* ordered Ge0.75Si0.25O2 (R-3), uniaxially strained by -0.8% along [1-100]: PBE+D3(BJ) harmonic average of the effective mass of holes over crystal directions 0.935 m_0
* Hf2N5NbTi2 (Imm2): MACE-MPA-0 (machine-learned potential) polycrystalline shear modulus in the Voigt-Reuss-Hill approximation 117.6 GPa, VRH-averaged elastic modulus E 307.0 GPa, νH 0.305, longitudinal wave speed cL in a polycrystal 6.653 km/s, polycrystalline shear wave velocity 3.524 km/s, Debye characteristic temperature from elastic data 530.6 K
* MoReSe4 (P-6m2): GGA-PBE DOS within ~0.2 eV of EF 0.612 states/eV per atom
* ordered WSe1.5Te0.5, ultrathin sheet, in-plane εxx = εyy = +0.8%: r2SCAN+SOC harmonic average of the effective mass of holes over crystal directions 0.321 m_0, strain energy per atom 1.684 meV atom⁻¹, average in-plane stress σ2D (+ tensile, − compressive) 1.078 N/m
* AsN2Sb, ultrathin sheet, in-plane εxx = εyy = +0.75%: revPBE ionization energy 4.70 eV
* GeO8Si2Sn (C2), (100)-plane biaxial strain: +2.4%: HSE06@PBE calculated E_gap 5.14 eV
* C4Si2Ta3Ti3 (P3m1): PET-OMat-S (machine-learned potential) lowest q = 0 optical phonon frequency ν_opt (minus sign if imaginary) 59.22 1/cm
* ZnGe2SnTe5 (P3m1): LDA (remark: doubtful: it includes the strain energy of another functional's geometry) E_f -0.09 eV per atom
* InMnNi2 (P42/mmc): GGA-PBE calculated density 8.467 g/cc, nearest-neighbor distance averaged over all atoms 2.579 Å, unit-cell edge length a 6.161 Å, unit-cell edge length c 5.933 Å
* Cd5STe4 (R3m), +1.6% uniaxial strain along [11-20]: PET-OMat-S (machine-learned potential) strain energy per atom 0.978 meV atom⁻¹, uniaxial stress σ (positive in tension) 0.581 GPa
* TiHfSi4 (F222): GGA-PBEsol mean atomic volume 14.8 A^3/atom
* α-MoTe2, (0001)-plane biaxial strain: +2%: HSE06@PBE calculated E_gap 0.97 eV [lab value: unstrained MoTe2 (P63/mmc): band gap 1.0 eV (indirect, bulk)]
* CuGdLaO4 (Cmcm): GGA-PBEsol calculated density 7.560 g/cc, nearest-neighbor distance averaged over all atoms 2.139 Å, unit-cell edge length a 5.535 Å, lattice parameter b 12.18 Å, unit-cell edge length c 5.523 Å
* Mn5CdTe (P4/mmm): GGA-PBEsol mean atomic volume 15.6 A^3/atom
* h-BN (P63/mmc), uniaxially strained by +2% along [11-20]: GFN1-xTB (tight binding) electron effective mass m* 0.72 m_0
* beta-GaSe (P63/mmc): PBE+D3(BJ) (remark: without LO-TO splitting) maximum zone-center phonon frequency (no LO-TO splitting) 304 1/cm [lab value: highest zone-centre phonon 306.4 cm⁻¹ (hexagonal layered (beta), single crystal, Raman scattering)]